Calculated properties

| Formula | Symmetry | Case | measured | Method | Remark | Result |
|---|---|---|---|---|---|---|
| Sr2SiP4 | I-42d | - | - | HSE06 | - | theoretical Eg^dir 1.57 eV |
| Ti2AlCsO6 | Immm | - | - | r2SCAN | - | net magnetic moment μ 0.0 μB per atom |
| sodalite-type LaB3C3 | - | - | - | PBE | - | G-modulus 209.7 GPa; Young's modulus 491 GPa |
| AlY3O6 | Cmc21 | - | - | a learned potential | - | ΔE from this crystal to the lowest-energy alternative found by structure search (both optimized with a machine-learned interatomic potential) 47 meV atom⁻¹ |
| Al2CoZr6 | P-62m | - | - | r2SCAN | - | average volume per atom 20 Å3/atom |
| Cs2AuO2I | P21/m | - | - | r2SCAN | - | net magnetic moment μ 0.0 μB per atom |
| Zr3Sr3Se2S4 | P-62m | - | - | HSEsol | - | net magnetic moment μ 0.0 μB per atom |
| AgCs2F5 | F222 | - | - | r2SCAN | - | D_calc 4.40 g/cm³; E_hull (compound itself excluded from the hull) 54 meV atom⁻¹; E_coh 3.21 eV/atom |
| Ru4SrKAs4 | P4/mmm | - | - | r2SCAN | - | D_calc 6.65 g/cm³; E_hull (compound itself excluded from the hull) -6 meV atom⁻¹; E_coh 4.56 eV/atom; DOS at the Fermi level 0.37 per eV per atom |
| GaLuSr2O5 | Ima2 | - | - | r2SCAN | - | D_calc 6.15 g/cm³; E_hull (compound itself excluded from the hull) 26 meV atom⁻¹; E_coh 5.80 eV/atom |
| BiYNa2S4 | C2 | - | - | r2SCAN+rVV10 | - | average volume per atom 22 Å3/atom |
| CuNa2O2 | Immm | - | - | r2SCAN | - | average volume per atom 19 Å3/atom |
| AlNaF4 | Cmcm | - | volume 11.84 Å³/atom (diffraction) | r2SCAN | - | average volume per atom 12 Å3/atom |
| ZnAu2Ce2Ge | Pmc21 | - | - | r2SCAN | - | E_form -0.8 eV/atom |
| TiNBr | Pca21 | gap: HSE06, wavelength: 589, thickness: 500 | - | r2SCAN+rVV10 with independent particles and HSE06's gap, where absorption reaches 1 per μm | by direct transitions alone, 0.24 eV above the indirect gap | optical absorption edge taken at α = 1 μm⁻¹ 3.01 eV |
| CoFe3B2 | Pma2 | - | - | r2SCAN | - | D_calc 7.63 g/cm³; E_hull (compound itself excluded from the hull) 16 meV atom⁻¹; E_coh 5.42 eV/atom; DOS at the Fermi level 0.47 per eV per atom |
| NiNa3SbO5 | C2/m | - | - | r2SCAN | - | D_calc 4.89 g/cm³; E_hull (compound itself excluded from the hull) 17 meV atom⁻¹; E_coh 4.17 eV/atom |
| Cu2BaO2 | I41/amd | - | - | PBE | - | D_calc 5.80 g/cm³; E_hull (compound itself excluded from the hull) -25 meV atom⁻¹; E_coh 4.38 eV/atom |
| BeOs3V2 | P-3m1 | spin-unpolarized | - | r2SCAN | - | G-modulus 159 GPa; Young's modulus 406 GPa |
| Re2NiO8 | P-3m1 | - | - | r2SCAN+rVV10 | - | D_calc 5.63 g/cm³; E_hull (compound itself excluded from the hull) -87 meV atom⁻¹ |
| PaScSr2O6 | I4/m | - | - | r2SCAN | - | average volume per atom 15 Å3/atom |
| VO5P | C2/m | - | VO5P (phase not stated): formation enthalpy -1658.5 kJ/mol, or -2.4556 eV/atom (298 K) | r2SCAN+rVV10 | - | E_form -2.5 eV/atom |
| Ta3Mn3C | P-31m | - | - | r2SCAN | - | largest local moment 3.82 μ_B; saturation magnetic polarisation Js 0.00 T; magnitude of the spin polarisation P at the Fermi energy 0.0 %; energetic preference for ferromagnetism over the lowest-lying alternative ordering -32 meV per magnetic atom |
| MnO | Pbca | - | MnO (Fm-3m): density 5.43 g/cm³ (293 K); MnO (rock-salt, Fm-3m): cohesive energy 4.75 eV per atom | r2SCAN | - | D_calc 4.38 g/cm³; E_hull (compound itself excluded from the hull) 35 meV atom⁻¹; E_coh 4.90 eV/atom |
| RhLaS3 | Pnma | - | - | DD-r2SCANH with spin-orbit coupling | - | Eg^dir − Eg (DD-r2SCANH) 0.00 eV |
| Be2PN3 | C2221 | - | - | r2SCAN | - | net magnetic moment μ 0.0 μB per atom |
| AlKICl3 | P212121 | - | - | r2SCAN | - | average volume per atom 33 Å3/atom |
| NiBiBa2O6 | Fm-3m | - | - | r2SCAN+U | - | largest local moment 1.34 μ_B; saturation magnetic polarisation Js 0.08 T; magnitude of the spin polarisation P at the Fermi energy 100 %; energetic preference for ferromagnetism over the lowest-lying alternative ordering 7 meV per magnetic atom |
| BiY2As | Fd-3m | - | - | r2SCAN | - | D_calc 6.86 g/cm³; E_hull (compound itself excluded from the hull) 32 meV atom⁻¹; E_coh 4.79 eV/atom; DOS at the Fermi level 0.11 per eV per atom |
| Mn7Y2O10 | C2/m | - | - | r2SCAN+U | - | E_form -2.4 eV/atom |
| La3SiO | Pm-3m | - | - | r2SCAN | - | net magnetic moment μ 0.0 μB per atom |
| TlKO2 | R-3m | - | - | rev-vdW-DF2 | - | average volume per atom 16 Å3/atom |